At the HSE06 hybrid DFT level, ZnAlON [Pmc21, no. 26] shows a computed electronic band gap of 3.43 eV.

According to r2SCANh, Ba3GaN3 [P63/m, no. 176] has a computed electronic band gap of 1.14 eV.

At the DD-RSH-CAM with spin-orbit coupling level, CdZn3O4 [P3m1] shows a computed electronic band gap of 2.61 eV. Measurements on CdZn3O4 (alloy, P63mc) find a band gap of 2.46 eV (film, near-band-edge luminescence).

At the HSE06 hybrid DFT level, SnV4O12 [C2, no. 5] shows a computed electronic band gap of 4.24 eV.

According to GW (G0W0 from r2SCAN), Lu3TaO7 [C2221] (start: r²SCAN) has a computed electronic band gap of 5.70 eV.

At the HSE06 hybrid DFT level, inverse spinel NiFe2O4 [Imma] shows a computed electronic band gap of 2.52 eV.

According to HSE06 hybrid DFT, CuAl5S8 [F-43m] has a computed electronic band gap of 2.49 eV.

At the r2SCAN+rVV10 level, BaPtSb [P-6m2] shows a computed electronic band gap of 0.00 eV. When it is measured, the band gap is 0 eV (a metal, no gap).